| Crystal | Space group | Case | Theory | Result | measured |
|---|---|---|---|---|---|
| Co2SSb2O | Pm | -1.5% (010) biaxial strain | PET-OMAD-S (machine-learned potential) | strain energy 4.625 meV/atom; avg. in-plane stress (+ = tension) -3.288 GPa | - |
| LaYB8C4 | I4/mmm | - | PET-OMat-S (machine-learned potential) | bulk modulus B_0 218 GPa | - |
| La3Pd3As4 | I-43d | - | MACE-MPA-0 (machine-learned potential) | min. optical phonon freq. at Γ (imag. as negative) 26.23 cm^-1 | - |
| Cs2FI | P4/mbm | - | SevenNet-0 (machine-learned potential) | G_H 5.96 GPa; polycrystalline Young's modulus (Hill) 15.90 GPa; stiffness matrix element C11 33.64 GPa; stiffness matrix element C12 16.48 GPa; stiffness matrix element C13 5.87 GPa; stiffness matrix element C33 24.71 GPa | - |
| α-magnesium antimonide | - | constrained to the Mg3Bi2 lattice | PBEsol+SOC | theoretical bandgap energy 0.00 eV | unstrained Mg3Sb2 (hexagonal, P-3m1): band gap 0.82 eV |
| Ir3Pt | Cmmm | uniaxial strain ∥ [100]: +1.6% | PBE | volume per atom 14.9 Å³ per atom | - |
| MgZn4SeTe4 | Imm2 | +2.4% uniaxial deformation along [001], cell otherwise fixed | PBE | nearest-neighbor distance averaged over all atoms 2.667 Å; shortest Mg nearest-neighbour distance 2.808 Å; first-shell Mg bond distance (max.) 2.811 Å | - |
| Mg2SSe | R3m | - | PBE | volume per atom 24.9 Å³ per atom | - |
| CaCu2Si2 | I4/mmm | at 8 gigapascals | LAK | density of states within about 0.2 eV of the Fermi energy 0.279 states/eV per atom | - |
| fluorite-type cobalt disilicide | Fm-3m | - | r2SCAN | volume per atom 12.5 Å³ per atom | volume 12.87 Å³/atom (diffraction) |
| α-sodium disulfide | - | - | HSE06@PBE | theoretical bandgap energy 1.86 eV | - |
| HfMoN2 | P3m1 | -2.4% (0001) biaxial strain | MACE-MPA-0 (machine-learned potential) | strain energy 18.08 meV/atom; avg. in-plane stress (+ = tension) -11.88 GPa | - |